Q: What does SevenNet-l3i5 (machine-learned potential) give for cubic GaMn₃ in Fm-3m (+0.5% (001) biaxial strain) (remark: not the ground state)?
A: The E(ε) − E(0) is 0.132 meV atom⁻¹ and the average in-plane normal stress (+ tensile, − compressive) is 0.353 GPa.

Task: estimate the WC result for Ba₂GeVS₆ in P-3m1 (remark: doubtful: it includes the strain energy of another functional's geometry).
Answer: heat of formation -1.33 eV per atom

Q: What does MS2 give for P2Se5 in Fdd2 (remark: doubtful: it includes the strain energy of another functional's geometry)?
A: The heat of formation is 0.14 eV per atom.

In experiments on Os (P63/mmc), the C13 is 217.8 GPa (single crystal, 300 K), the C33 is 819.9 GPa (single crystal, 300 K), the C44 is 259.2 GPa (single crystal, 300 K), the Poisson's ratio is 0.25 (hexagonal, 293 K), the longitudinal speed of sound is 5750 m/s (polycrystal, 293 K) and the transverse speed of sound is 3340 m/s (hcp).
Task: estimate the r2SCAN result for Os in P6₃/mmc.
Answer: elastic constant C13 244.6 GPa, elastic constant C33 887.4 GPa, elastic constant C44 269.6 GPa, Voigt-Reuss-Hill Poisson ratio ν_VRH 0.239, isotropic aggregate V_P 5.995 km s⁻¹ and v_t (polycrystal) 3.511 km s⁻¹

Q: What does HSE06@PBE give for a sheet of GaS (+1.6% uniaxial strain in its plane, at right angles to a shortest lattice vector, other dimensions held)?
A: The theoretical minimum direct band gap is 3.206 eV.

Task: estimate the r2SCAN result for Al₆TaTi in Cmmm (-3% (010) biaxial strain).
Answer: unit cell dimension a 5.244 Å, b 8.650 Å, length of lattice vector c 5.247 Å, density 5.451 g/cm³, mean NN distance 2.617 Å and minimum first-shell distance around Ti 2.622 Å

Q: What does PBEsol give for Li₂SiO₃ in Cmc2₁ ((001) biaxial strain, ε_∥ = -3.6%, ε_⊥ = 0)?
A: The CBM effective mass is 0.56 mₑ.

Task: estimate the GFN1-xTB (tight binding) result for SnGe5Si2 in R3m (at 3 GPa).
Answer: density of electronic states g(E) within roughly 0.2 eV on either side of the Fermi level 0.066 states/eV per atom

Q: What does SevenNet-0 (machine-learned potential) give for TaSTe in F-43m?
A: The min. optical phonon freq. at Γ (imag. as negative) is 47.93 cm^-1.

Q: What does MACE-MPA-0 (machine-learned potential) give for LaLuTa2O8 in P2?
A: The min. optical phonon freq. at Γ (imag. as negative) is 16.62 cm^-1.

Q: What does r2SCAN give for rock-salt YTe (remark: without LO-TO splitting)?
A: The maximum zone-center phonon frequency (no LO-TO splitting) is 169 cm^-1.

Task: estimate the LDA result for GeSi₂ in P-3m1 (+2% (0001) biaxial strain).
Answer: min. optical phonon freq. at Γ (imag. as negative) 74.79 cm^-1

Task: estimate the PBE result for Ta₃S₂ in Aem2.
Answer: heat of formation -0.77 eV per atom

Task: estimate the PBE+U result for V₂Ga₂O₇ in Fd-3m.
Answer: magnetic moment per atom 0.00 μB/atom

Task: estimate the PBE result for Hf₂CN in R-3m (+1% (0001) biaxial strain).
Answer: theoretical energy band gap 0.00 eV

Task: estimate the rev-vdW-DF2 result for Ge₄SSe₂Te in Pm (strained +1.12% in shear between [100] and [010]).
Answer: m_h* (harmonic average over directions) 0.527 mₑ, E(ε) − E(0) 0.400 meV atom⁻¹ and τ 0.479 GPa

Q: What does r²SCAN+rVV10 give for PtHfSe₄ in C2/m (-1% (100) biaxial strain)?
A: The mean atomic volume is 23.6 Å³ per atom.

Task: estimate the HSE06@PBE result for InGaTe2 in I222 (-1% uniaxial strain along [100]) (remark: doubtful: the step to a band edge, which was taken from another method's bands, may not hold here).
Answer: theoretical energy band gap 0.44 eV

Q: What does GW (G₀W₀@PBE) give for Al₂AsSb in P-4m2 (+1% (001) biaxial strain)?
A: The theoretical minimum direct band gap is 1.068 eV.

Task: estimate the PBEsol result for thortveitite-type In2Ge2O7 in C2/m (+1% uniaxial strain along [010]) (remark: without LO-TO splitting).
Answer: maximum zone-center phonon frequency (no LO-TO splitting) 979 cm^-1

Q: What does SCAN give for NbHf₅N₆ in P-3m1?
A: The density of electronic states g(E) within roughly 0.4 eV on either side of the Fermi level is 0.302 states/eV per atom.

Task: estimate the PBE result for Al₃As₂Sb in Imm2 (remark: doubtful).
Answer: m_h* (harmonic average over directions) 0.220 mₑ

Q: What does MS2 give for zinc-blende ZnS in F-43m (+1% (111) biaxial strain)?
A: The E(ε) − E(0) is 1.553 meV atom⁻¹ and the average in-plane normal stress (+ tensile, − compressive) is 1.541 GPa.

Task: estimate the r2SCAN result for GeFe₂O₄ in I4₁/amd.
Answer: magnetic moment per atom 0.00 μB/atom